Compound, Symmetry, Case, measured, Method, Remark, Result
monoclinic IrCu₂, #12, -, -, PBEsol, -, volume 12 Å³/atom
triclinic Sn₂Ta₃SbO₁₂, #1, -, -, MACE-MPA-0 (machine-learned potential), -, formation energy -2.4 eV/atom
rhombohedral PtAl₄Si, #166, -, -, PBEsol, -, "elastic constant C33 182.0 GPa; elastic constant C44 49.60 GPa; Drude plasma energy (mean over directions) 6.025 eV; Drude plasma energy (in the basal plane) 6.800 eV; Drude plasma energy (along c) 4.055 eV; resistivity times mean free path, ρλ (mean over directions) 12.40 10⁻¹⁶ Ω m²"
monoclinic ordered AlTeCl₀.₅Br₀.₅, #8, -, -, r²SCAN+D3(BJ), -, lowest optical phonon at the zone centre (negative if imaginary) 38.88 cm⁻¹
cubic nickel germanide, #198, keeping the NiSi lattice, -, PBEsol, -, density of states within about 0.2 eV of the Fermi level 0.344 states/eV per atom
Li2BaSnO4, I-42m, -, -, HSE06+BSE, -, refractive index at 589 nm with excitons 2.020
ε-Ag₃Sn, #59, "+1.5% [010] uniaxial strain, lateral dimensions fixed", -, HSE06, -, lowest optical phonon at the zone centre (negative if imaginary) 60.71 cm⁻¹
alpha-TiPt, -, -, TiPt (Pm-3m): volume = 16.26 Å³/atom (diffraction), r²SCAN, -, volume 15 Å³/atom
cubic Nb₆BiSb, #200, -, -, r²SCAN, -, bulk modulus 175 GPa
LaCuO3, Ama2, -, -, revPBE0, -, elastic Debye temperature 427.1 K
hexagonal gallium nitride, -, +3% biaxial strain parallel to (101̄0), -, GAM, -, "energy relative to the unstrained cell 21.18 meV/atom; mean in-plane stress, positive in tension 9.156 GPa"
trigonal B₃P₂Sb, #156, +0.5% biaxial strain parallel to (0001), -, HSE06, -, "calculated smallest direct gap 2.314 eV; energy relative to the unstrained cell 0.740 meV/atom; mean in-plane stress, positive in tension 1.831 GPa"
ScIn2N3, Imm2, -, -, PET-OMat-S (machine-learned potential), -, lowest optical phonon at the zone centre (negative if imaginary) 106.3 cm⁻¹
cubic Ca₃HgF₈, #221, -, -, HSE06, -, calculated band gap 5.3 eV
rhombohedral NaBaSrO₆I, #146, -, -, PBEsol, -, calculated smallest direct gap 2.395 eV
tetragonal RbK₂H₂F, #139, +1.5% biaxial strain parallel to (001), -, optB88-vdW, -, "energy relative to the unstrained cell 1.199 meV/atom; mean in-plane stress, positive in tension 0.721 GPa"
cubic KTO, -, -, "volume = 12.69 Å³/atom (298 K, diffraction)", optPBE-vdW, -, volume 13 Å³/atom
Ti2NbMoN2, Imm2, -, -, PBEsol, -, lowest optical phonon at the zone centre (negative if imaginary) 127.1 cm⁻¹
monoclinic ordered Rb₀.₅Cs₀.₅IO₃, #6, -, -, PBEsol, -, calculated smallest direct gap 2.526 eV
tetragonal ZrCo₂As₂, #139, -, -, MACE-MPA-0 (machine-learned potential), without LO-TO splitting, highest zone-center phonon frequency 286 cm-1
rhombohedral HgZn₅S₄Te₂, #146, +4.5% shear deformation between [112̄0] and [0001], -, LDA, -, calculated band gap 0.4 eV
monoclinic Ag₃Mg₂BiO₆, #12, -, -, MACE-MPA-0 (machine-learned potential), -, lowest optical phonon at the zone centre (negative if imaginary) 46.22 cm⁻¹
ZnSnF6, Fm-3m, -, -, LDA (VWN), -, mean electron effective mass 0.43 m_e
tetragonal Mn₅Fe₃N₂, #139, -, -, HSE06, -, net magnetic moment 2.7 μB/atom